Simulation summary

| crystal | symmetry | case | theory | result | lab value |
|---|---|---|---|---|---|
| Ba(N3)2 | P21/m | - | r2SCAN+rVV10 | atomic volume 16 A^3/atom | - |
| stephanite (Ag5SbS4) | - | using the r²SCAN-relaxed structure | HSE06 with spin-orbit coupling | calculated smallest direct gap 1.54 eV | band gap 1.6 eV (stephanite) |
| wolframite-type MgWO4 | No. 13 | - | vdW-DF-cx | compression modulus 140 GPa | bulk modulus 144 GPa (single crystal, high-pressure single-crystal diffraction of Macavei and Schulz) |
| GdFeO3 perovskite | - | - | rVV10 | compression modulus 168 GPa | bulk modulus 182.9 GPa (orthorhombic perovskite, single crystal, high-pressure single-crystal X-ray diffraction) |